GaAl$_{3}$O$_{6}$ (space group R3) by PBE => unit-cell parameter a 4.872 angstrom, c 13.24 angstrom, theoretical density 4.513 g cm⁻³, mean nearest-neighbor separation 1.887 angstrom, shortest center-to-vertex distance in the Ga coordination polyhedron 1.929 angstrom, longest Ga bond length in the first coordination shell 2.120 angstrom
VOBr, sheet by PBE => vacuum work function 5.02 eV
TaVSe5 (space group Pm), at 3 GPa by PET-OMAD-S+D3(BJ) (machine-learned potential) => volume per atom 21.8 Å^3/atom
TaVC$_{2}$ (space group P4/mmm) by optB86b-vdW => near-Fermi-level density of states (DOS, window half-width ≈ 0.2 eV) 0.510 states/eV per atom, ⟨v$_{F}$⟩ 5.136 10⁵ m/s, polycrystalline shear modulus in the Voigt-Reuss-Hill approximation 215.2 GPa, isotropic Young's modulus in the Voigt–Reuss–Hill (VRH) scheme 526.3 GPa, elastic stiffness coefficient c$_{11}$ 600.5 GPa, elastic stiffness coefficient c$_{12}$ 221.1 GPa
SnSSe, nanosheet, strained +1.5% along both in-plane axes by PBE => total energy per atom referenced to zero strain 4.301 meV/atom, average in-plane stress (tensile positive) 1.103 N/m
ZnTe (space group P6$_{4}$22), under biaxial strain of +2.25% in the (0001) plane by PBE => computed band gap E$_{g}$ 0.00 eV; vs experimental value: unstrained ZnTe (F-43m): band gap = 2.26 eV (298 K)
LiTiCo6C2 (space group P4/mmm) by PBEsol => ΔH$_{f}$ -0.15 eV/atom
AlB$_{3}$N$_{3}$As (space group P3m1), under 1 GPa by PBE+D3(BJ) => near-Fermi-level density of states (DOS, window half-width ≈ 0.2 eV) 0.194 states/eV per atom
CaTiB4C4 (space group P4/m), -2% biaxial strain in the (001) plane by PBEsol => computed band gap E$_{g}$ 0.00 eV
NaNi$_{2}$F$_{6}$ (space group P4$_{2}$nm) by PBE+U => volume per atom 12.1 Å^3/atom
InSe (space group I4/mcm) by r²SCAN => volume per atom 28.3 Å^3/atom
Cu$_{2}$HgHfS$_{4}$ (space group I$\bar{4}$2m) by PBE => directionally averaged hole effective mass (harmonic mean) 1.125 m0, polycrystalline shear modulus in the Voigt-Reuss-Hill approximation 16.53 GPa, isotropic Young's modulus in the Voigt–Reuss–Hill (VRH) scheme 45.76 GPa, elastic stiffness coefficient c$_{11}$ 80.65 GPa, elastic stiffness coefficient c$_{12}$ 59.03 GPa
In$_{2}$PAs (space group P$\bar{4}$m2) by PBE+D3 => volume per atom 27.4 Å^3/atom
SnSiC$_{2}$ (space group P6$_{3}$mc), under biaxial strain of -0.8% in the (0001) plane by PBEsol => total energy per atom referenced to zero strain 2.211 meV/atom, mean in-plane normal stress in the tension-positive convention -3.391 GPa
InGa$_{2}$N$_{3}$ (space group P3m1) by HSE03 => computed band gap E$_{g}$ 1.29 eV
VWO5 (space group Amm2), on the lattice of IrWO5 by PBEsol => near-Fermi-level density of states (DOS, window half-width ≈ 0.2 eV) 0.411 states/eV per atom, near-E$_{F}$ spin polarization 82.76 %, maximum local spin moment 0.643 μB
InAlN$_{2}$ (space group Pna2$_{1}$) by HSE06@PBE => computed min. direct gap 2.591 eV; vs experimental value: Al0.5In0.5N (alloy, wurtzite, P63mc): optical gap = 2.56 eV (film, sputtered on sapphire, degenerate n-type 10^20-10^21 cm-3, Burstein-Moss shifted)
rhombohedral CrBr$_{3}$, under biaxial strain of -0.5% in the (0001) plane by r2SCAN+rVV10 => maximum local spin moment 3.040 μB; vs experimental value: unstrained CrBr3 (rhombohedral BiI3 type, R-3): ordered moment = 2.83 μB (for Cr, polarized neutron diffraction)
Ti$_{6}$C$_{5}$N (space group C2/m) by r²SCAN => near-Fermi-level density of states (DOS, window half-width ≈ 0.4 eV) 0.178 states/eV per atom
ZrHf$_{3}$Si$_{4}$ (space group Pm) by PBE => near-Fermi-level density of states (DOS, window half-width ≈ 0.2 eV) 0.232 states/eV per atom
MoCo2Al (space group P4/mmm), on the lattice of TiCo2Al by PBEsol => mean nearest-neighbor separation 2.495 angstrom, ⟨d$_{NN}$⟩ (Mo site, 8-fold coordination) 2.495 angstrom
GaSc$_{2}$AlB$_{2}$N$_{6}$ (space group Cm), [100] axis strained uniaxially by +2% by PBE => longest Sc bond length in the first coordination shell 2.594 angstrom, mean strain normal to the load axis -0.469 %
CuZn$_{3}$O$_{4}$ (space group C2/m), -1.5% biaxial strain in (001), no Poisson relaxation by HSE06 => maximum local spin moment 0.734 μB
Zr4O7Te (space group Pmm2), +1.2% uniaxial strain along [010] by PET-OMAD-S (machine-learned potential) => total energy per atom referenced to zero strain 0.983 meV/atom, σ (uniaxial, tension positive) 1.854 GPa